Relaxed structures from a DFT study of Pt on In's site in InAs (F-43m)

They can include metastable forms and reference structures, such as a clean host or a free molecule. Learned potentials proposed many of the starting structures, and made any amorphous part.

A periodic cell (As27In26Pt, charge +3), relaxed in DD-RSH-CAM:
54
Lattice="9.1235 0 -9.1235 0 9.1235 -9.1235 9.1235 9.1235 0" pbc="T T T"
As 10.425 10.479 -16.818
As 13.666 13.662 -16.76
As 16.858 16.858 -16.777
In 12.132 9.107 -15.195
As 13.68 10.659 -13.695
As 10.661 13.655 -13.698
As 16.699 13.662 -13.695
As 13.678 16.68 -13.696
As 10.634 7.605 -13.64
As 7.585 10.632 -13.621
In 6.084 6.071 -12.152
In 9.113 9.117 -12.117
In 12.158 12.155 -12.142
As 13.695 7.61 -10.654
As 10.621 4.559 -10.646
As 7.583 7.585 -10.635
As 16.913 10.481 -10.561
As 4.542 10.617 -10.637
As 10.644 10.636 -10.637
As 7.612 13.681 -10.647
As 13.69 13.662 -10.63
As 10.497 16.839 -10.63
In 6.125 3.001 -9.089
In 3.005 6.111 -9.108
In 9.111 6.09 -9.127
In 6.078 9.116 -9.128
In 12.15 9.11 -9.132
In 9.114 12.153 -9.134
Pt 9.123 18.17 -9.144
As 7.602 4.559 -7.608
As 4.53 7.616 -7.612
As 10.644 7.583 -7.626
As 7.586 10.64 -7.629
As 13.681 10.615 -7.625
As 10.616 13.681 -7.624
In 3.058 3.067 -6.125
In 0.053 6.087 -6.056
In 6.038 6.076 -6.097
In 12.149 6.069 -6.111
In 9.117 9.12 -6.142
In 6.075 12.159 -6.117
In 6.072 0.058 -6.048
In 9.038 3.04 -6.041
As 4.548 4.55 -4.57
As 7.596 7.604 -4.628
As 10.642 10.633 -4.639
In 3.039 0.055 -3.093
In 0.068 3.04 -3.088
In 9.058 6.079 -3.092
In 6.097 9.1 -3.061
In 6.042 3.068 -3.013
In 3.059 6.071 -3.034
In 2.976 2.997 -0.037
In 6.105 6.111 -0.029

A periodic cell (As27In26Pt, charge -3), relaxed in DD-RSH-CAM:
54
Lattice="9.1235 0 -9.1235 0 9.1235 -9.1235 9.1235 9.1235 0" pbc="T T T"
In 12.093 12.086 -18.165
In 15.249 15.269 -18.148
As 10.46 10.472 -16.917
As 13.671 13.66 -16.753
As 16.793 16.865 -16.794
In 12.083 9.232 -15.292
In 9.206 12.083 -15.286
In 18.152 15.268 -15.252
In 15.176 12.174 -15.174
In 12.16 15.156 -15.206
In 15.211 18.195 -15.215
As 10.638 7.615 -13.727
As 13.682 10.593 -13.689
As 7.588 10.664 -13.705
As 10.608 13.661 -13.701
As 16.755 13.66 -13.671
As 13.684 16.679 -13.685
In 9.118 9.132 -12.192
In 12.189 12.173 -12.202
In 15.212 15.16 -12.165
In 12.152 6.13 -12.149
In 15.285 9.238 -12.078
In 18.169 12.086 -12.085
In 9.222 15.272 -12.113
In 12.162 18.193 -12.15
As 10.657 4.533 -10.654
As 4.552 10.665 -10.656
As 7.605 7.595 -10.645
As 13.722 7.618 -10.635
As 10.643 10.655 -10.649
As 13.699 13.658 -10.627
As 7.611 13.752 -10.634
As 10.582 16.864 -10.569
As 16.904 10.481 -10.456
In 15.275 12.09 -9.198
In 12.129 15.263 -9.22
In 9.124 6.042 -9.121
In 6.064 9.132 -9.125
In 12.184 9.133 -9.118
In 9.125 12.204 -9.122
Pt 9.122 18.112 -9.124
As 7.59 4.534 -7.591
As 4.527 7.614 -7.609
As 10.642 7.596 -7.6
As 7.604 10.654 -7.597
As 13.694 10.666 -7.587
As 10.639 13.75 -7.61
In 3.024 3.081 -6.093
In 6.1 6.13 -6.09
In 9.13 9.132 -6.05
As 4.563 4.599 -4.558
As 7.609 7.619 -4.516
As 10.661 10.664 -4.539
In 6.105 3.081 -3.023

A periodic cell (As27In26Pt, charge -2, net moment 1 μB), relaxed in DD-RSH-CAM:
54
Lattice="9.1235 0 -9.1235 0 9.1235 -9.1235 9.1235 9.1235 0" pbc="T T T"
In 12.107 12.132 -18.173
In 15.254 15.23 -18.196
As 16.882 16.789 -16.867
As 10.512 10.534 -16.848
As 13.681 13.687 -16.733
In 12.1 9.207 -15.264
In 9.194 12.136 -15.255
In 15.288 18.203 -15.281
In 15.179 12.166 -15.184
In 12.18 15.202 -15.191
In 18.206 15.225 -15.243
As 10.646 7.601 -13.716
As 13.683 10.605 -13.687
As 7.609 10.651 -13.713
As 10.64 13.687 -13.688
As 16.722 13.69 -13.685
As 13.683 16.768 -13.686
In 12.163 6.114 -12.152
In 9.127 9.122 -12.187
In 6.077 12.151 -12.165
In 12.187 12.166 -12.19
In 15.189 15.207 -12.178
In 15.268 9.207 -12.107
In 18.181 12.147 -12.119
In 9.171 15.227 -12.121
In 12.085 18.205 -12.085
As 10.652 10.642 -10.651
As 7.596 13.681 -10.65
As 10.651 4.551 -10.648
As 7.599 7.604 -10.646
As 13.726 7.605 -10.641
As 4.529 10.648 -10.635
As 13.683 13.69 -10.643
As 16.848 10.551 -10.535
As 10.491 16.793 -10.495
In 15.258 12.141 -9.193
In 12.119 15.23 -9.165
In 9.124 6.068 -9.122
In 6.058 9.122 -9.118
In 12.191 9.123 -9.124
Pt 18.236 9.129 -9.13
In 9.125 12.172 -9.121
As 7.598 4.55 -7.596
As 4.525 7.604 -7.599
As 10.648 7.604 -7.6
As 7.595 10.642 -7.594
As 13.721 10.649 -7.61
As 10.656 13.678 -7.59
In 3.055 3.028 -6.073
In 6.091 6.113 -6.086
In 9.124 9.124 -6.057
As 4.565 4.575 -4.558
As 7.606 7.604 -4.526
As 10.639 10.653 -4.531

A periodic cell (As27In26Pt, charge -1, net moment 2 μB), relaxed in DD-RSH-CAM:
54
Lattice="9.1235 0 -9.1235 0 9.1235 -9.1235 9.1235 9.1235 0" pbc="T T T"
In 12.138 12.103 -18.186
In 15.251 15.275 -18.214
As 16.849 16.886 -16.856
As 10.607 10.487 -16.756
As 13.696 13.694 -16.744
In 6.116 9.124 -15.235
In 12.179 9.141 -15.188
In 9.184 12.105 -15.227
In 15.204 12.183 -15.201
In 12.171 15.191 -15.201
In 18.214 15.279 -15.25
As 10.651 7.593 -13.679
As 7.606 10.648 -13.68
As 13.685 10.659 -13.683
As 10.629 13.696 -13.675
As 16.746 13.693 -13.691
As 13.687 16.731 -13.684
In 9.126 9.118 -12.163
In 15.188 9.132 -12.184
In 6.091 12.18 -12.152
In 12.168 12.184 -12.164
In 15.203 15.19 -12.165
In 12.143 6.058 -12.145
In 18.199 12.099 -12.134
In 9.158 15.273 -12.123
As 13.678 7.59 -10.652
As 10.637 4.499 -10.635
As 7.609 7.585 -10.638
As 16.763 10.469 -10.612
As 4.563 10.646 -10.639
As 10.642 10.65 -10.642
As 7.605 13.719 -10.643
As 13.679 13.693 -10.619
As 10.512 16.884 -10.525
In 15.241 12.098 -9.17
In 12.116 15.279 -9.152
Pt 9.127 0.126 -9.122
In 9.125 6.042 -9.122
In 6.083 9.117 -9.12
In 12.165 9.116 -9.126
In 9.122 12.188 -9.124
As 7.613 4.5 -7.608
As 4.565 7.594 -7.595
As 10.639 7.584 -7.607
As 13.68 10.644 -7.605
As 7.604 10.65 -7.605
As 10.638 13.718 -7.605
In 3.033 3.06 -6.092
In 6.101 6.058 -6.103
In 9.12 9.116 -6.082
As 4.561 4.562 -4.561
As 7.595 7.589 -4.569
As 10.642 10.645 -4.568
In 3.01 -0.001 -3.009

A periodic cell (As27In26Pt, net moment 3 μB), relaxed in DD-RSH-CAM:
54
Lattice="9.1235 0 -9.1235 0 9.1235 -9.1235 9.1235 9.1235 0" pbc="T T T"
As 10.515 10.524 -16.861
As 16.795 16.821 -16.797
As 13.671 13.668 -16.734
In 9.112 6.113 -15.217
In 12.133 9.15 -15.239
In 15.201 12.17 -15.202
As 10.643 7.611 -13.688
As 7.601 10.644 -13.675
As 13.684 10.642 -13.687
As 10.635 13.67 -13.697
As 16.732 13.672 -13.676
As 13.685 16.703 -13.685
In 6.092 6.073 -12.155
In 9.129 9.126 -12.157
In 12.168 12.17 -12.169
In 15.237 9.151 -12.13
In 9.14 15.235 -12.148
As 10.648 4.563 -10.651
As 7.609 7.598 -10.64
As 13.686 7.611 -10.641
As 4.576 10.643 -10.646
As 10.643 10.651 -10.642
As 7.611 13.706 -10.635
As 13.695 13.671 -10.638
As 10.576 16.821 -10.57
As 16.849 10.533 -10.516
In 6.109 3.013 -9.112
In 3.032 6.112 -9.13
In 9.124 6.072 -9.122
In 15.218 6.11 -9.109
In 6.092 9.123 -9.119
In 12.158 9.125 -9.123
In 9.124 12.175 -9.121
Pt 9.119 18.183 -9.126
As 7.598 4.562 -7.596
As 4.562 7.611 -7.602
As 10.638 7.599 -7.606
As 13.672 10.645 -7.598
As 7.604 10.65 -7.603
As 10.637 13.705 -7.609
In 6.086 0.016 -6.083
In 9.122 3.007 -6.113
In 3.033 3.067 -6.086
In 6.08 6.096 -6.071
In 12.157 6.071 -6.088
In 9.121 9.125 -6.086
As 4.563 4.564 -4.56
As 7.605 7.612 -4.555
As 10.646 10.643 -4.571
In 3.04 0.015 -3.035
In 0.005 3.011 -3.011
In 6.094 3.067 -3.032
In 3.049 6.096 -3.046
In 3.012 3.008 -0.009

A periodic cell (As27In26Pt, net moment 1 μB), relaxed in DD-RSH-CAM:
54
Lattice="9.1235 0 -9.1235 0 9.1235 -9.1235 9.1235 9.1235 0" pbc="T T T"
In 12.13 12.133 -18.198
As 16.886 16.818 -16.897
As 10.582 10.496 -16.766
As 13.695 13.701 -16.734
In 9.136 6.122 -15.23
In 12.166 9.161 -15.197
In 9.172 12.142 -15.226
In 15.202 12.174 -15.204
In 12.168 15.208 -15.205
As 10.653 7.607 -13.68
As 7.621 10.645 -13.689
As 13.689 10.656 -13.681
As 10.645 13.702 -13.673
As 16.732 13.696 -13.691
As 13.686 16.75 -13.684
In 6.08 6.083 -12.163
In 12.154 6.079 -12.152
In 9.128 9.12 -12.159
In 15.204 9.149 -12.172
In 12.169 12.173 -12.164
In 18.218 12.132 -12.133
As 13.683 7.605 -10.654
As 7.59 13.669 -10.657
As 10.636 4.53 -10.632
As 7.604 7.596 -10.643
As 16.798 10.462 -10.589
As 4.549 10.639 -10.621
As 10.643 10.649 -10.643
As 13.68 13.696 -10.629
As 10.456 16.814 -10.506
Pt 9.139 0.059 -9.114
In 3.003 6.129 -9.109
In 9.123 6.072 -9.123
In 6.088 9.119 -9.118
In 12.161 9.118 -9.129
In 15.249 12.126 -9.149
In 9.123 12.172 -9.123
As 7.616 4.531 -7.608
As 4.558 7.612 -7.596
As 10.642 7.597 -7.604
As 7.603 10.649 -7.603
As 13.69 10.639 -7.618
As 10.652 13.674 -7.592
In 6.141 0.029 -6.131
In 3.057 3.046 -6.071
In 6.087 6.079 -6.098
In 9.118 9.118 -6.085
As 4.564 4.57 -4.559
As 7.59 7.601 -4.571
As 10.631 10.644 -4.563
In 2.985 0.029 -2.989
In 6.068 3.034 -3.047
In 9.107 6.106 -3.028
In 6.11 6.116 -0.014
